First-principles data

## ThP2C (R-3m)
DFT-r2SCAN results
volume per atom: 17.0 Å³ per atom

## TaNbN2 (Pmm2), +3% biaxial strain in the (001) plane, other dimensions held
DFT-PBEsol results
remark: doubtful
electronic DOS in a window of about ±0.2 eV centered on the Fermi energy: 0.050 states/eV per atom

## rock salt RbBr, biaxially strained by +1.5% in the (110) plane
DFT-PBE results
conduction-band effective mass: 0.39 m0

## LuGaO3 (P63/mmc), on the lattice of LuAlO3
SCAN results
conduction-band effective mass: 0.34 m0

## NaCl-type LaTe
DFT-r2SCAN results
volume per atom: 34.2 Å³ per atom
experimental value: volume = 33.11 Å³/atom (diffraction)

## Li4CoF7 (F-43m), +1.5% biaxial strain in the (001) plane
LDA+U results
maximum site-projected spin moment: 3.249 μB

## Ta2Ag2P3Cl3 (Amm2)
SCAN results
electronic DOS in a window of about ±0.2 eV centered on the Fermi energy: 0.464 states/eV per atom

## Ir4Cd (R-3m), -0.75% biaxial strain in the (0001) plane
vdW-DF results
electronic DOS in a window of about ±0.2 eV centered on the Fermi energy: 0.982 states/eV per atom
elastic strain energy: 2.529 meV per atom
mean biaxial stress (tension positive): -3.897 GPa

## CPb3 (P-4m2)
DFT (LDA) results
remark: doubtful
average vF: 5.620 10⁵ m/s

## Mn12Dy2P7 (P-6)
DFT-PBE results
volume per atom: 12.8 Å³ per atom

## CoNiSi4 (P4/mmm), -3.6% biaxial strain in the (001) plane
MACE-MPA-0 (machine-learned potential) results
elastic strain energy: 21.29 meV per atom
mean biaxial stress (tension positive): -7.293 GPa

## ordered Mg0.125Zn0.875S (P3m1), biaxially strained by +2% in the (0001) plane
MACE-MPA-0 (machine-learned potential) results
volume per atom: 21.2 Å³ per atom

## MoReS4, 2D slab, -0.8% in-plane uniaxial strain perpendicular to the shortest lattice vector
DFT-r2SCAN results
electronic DOS in a window of about ±0.2 eV centered on the Fermi energy: 0.478 states/eV per atom

## NiCo2IrSi4 (Pm)
MACE-MPA-0 (machine-learned potential) results
remark: doubtful: it relaxed to a cell whose proportions differ from the given one's by over 8%
E_form: -0.57 eV atom⁻¹

## TaAlSr2O6 (P4/mmm)
DFT-PBE results
remark: doubtful: it includes the strain energy of another functional's geometry
E_form: -3.00 eV atom⁻¹

## VNb2CN2 (I4mm)
MACE-MPA-0 (machine-learned potential) results
VRH shear modulus G: 109.3 GPa
E_Hill: 289.1 GPa
elastic stiffness c11: 443.1 GPa
elastic stiffness c12: 257.8 GPa
elastic stiffness c13: 176.0 GPa
elastic stiffness c33: 366.7 GPa